Computed values

* SrCaSn (space group #62): HSE theoretical band gap 0.7 eV
* Sr3(SeO3)2Cl2 (space group C2): r²SCAN formation energy -2.3 eV per atom
* sphalerite-type cadmium selenide: r²SCAN volume 29 Å³ per atom [experimental value: CdSe (P63mc): volume = 28.05 Å³/atom (diffraction)]
* chalcopyrite NaPN2 (space group I-42d): r²SCAN density 3.17 g/cm³, energy above competing phases -210 meV/atom, cohesive energy 4.31 eV/atom
* In2GeS(211) (space group #122): r²SCAN surface energy 0.6 J/m²
* Ra5Bi2O2 (space group P4/mmm): r2SCAN+rVV10 shear modulus 15 GPa, Young's modulus 40 GPa
* LiIn3As2S2(113) (space group #115): r2SCAN+rVV10 surface energy 0.8 J/m²
* HfTe (space group #187): the RPA on formation and cohesion (on r2SCAN's orbitals) formation energy by the RPA -0.76 eV per atom, cohesive energy by the RPA 5.04 eV per atom
* Mn2Al3(321) (space group #213): r²SCAN surface energy 1.6 J/m²
* Sr2MgWO6 (space group Fm-3m): r²SCAN bulk modulus 146 GPa
* Th2Zn17-type Sm2Fe15Al2 (space group #166): r²SCAN bulk modulus 120 GPa
* CaLaPt (space group #123): r²SCAN bulk modulus 51 GPa
* Rh6CuGa5 (space group #65): r²SCAN formation energy -0.7 eV per atom
* Ti10Ga3Sb3 (space group P-62m), (10-10) surface: r²SCAN work function 4.4 eV
* Co7Zn(10-10) (space group #187): r²SCAN surface energy 2.0 J/m²
* InGaN2 (space group I-42d), (001) surface: r²SCAN (remark: may be polar) surface energy 2.3 J/m²